1. cupromolybdite (Cu3Mo2O9): DFT (r2SCAN) bulk modulus B_0 56 GPa
2. PrGaO3 [Pnma]: hybrid DFT (HSE06) (remark: 4f levels left out) calculated band gap E_g 5.65 eV
3. Hf3Zr2Ge3 [#63]: DFT (r2SCAN) magnetic moment 0.00 μ_B/atom
4. Zn2Mo3O8 [#186], Mn_Mo defect: the study of a defect (r2SCAN, along one configuration coordinate) FWHM of the defect emission band at 300 K 0.50 eV, Huang–Rhys parameter S of the defect center 11.2
5. orthorhombic europium(II) orthosilicate: DFT (r2SCAN) calculated band gap E_g 0.32 eV; vs measured: Eu2SiO4 (P21/c): band gap = 2.5 eV (295 K, optical absorption edge)
6. Cd3Mo(H2PO3)8·4H2O [#1]: hybrid DFT (HSE06) calculated band gap E_g 2.97 eV
7. Bi12SnO20 [#197]: DFT (r2SCAN) bulk modulus B_0 60 GPa
8. Hf5O2N5 [#12], B_i defect: DFT (LDA) binding energy for single-B insertion -0.95 eV, excess volume of the cell with one added B atom over the pristine cell 2.7 Å3, change in total magnetization of the cell upon insertion of one B atom 0.00 Bohr magnetons